DFT results

We ran MACE-MPA-0 (machine-learned potential) on paraelectric LiNbO3 and found that its volume is 11.2 Å³/atom. In the lab, LiNbO3 (R-3c) shows a volume of 10.29 Å³/atom (diffraction). We ran optB86b-vdW on RuRhAl2 [P4/mmm] and found that its volume is 13.3 Å³/atom. When Ga2AsBi [R3m] is calculated with LDA, the volume is 26.2 Å³/atom. We ran PBE on pyrite-type PdSe2 and found that its volume is 20.5 Å³/atom. Measurements on PdSe2 (Pbca) find a volume of 21.20 Å³/atom (diffraction). When FePd [P63/mmc] is calculated with PBEsol, the volume is 13.3 Å³/atom. When HfSi2N4 [Pm] is calculated with MACE-MPA-0 (machine-learned potential), the volume is 12.4 Å³/atom. When WMoN [I-4m2] is calculated with SevenNet-l3i5 (machine-learned potential), the volume is 12.2 Å³/atom. We ran PET-MAD-S 1.6+D3(BJ) (machine-learned potential) on SrCa2F6 [Immm] and found that its volume is 14.2 Å³/atom.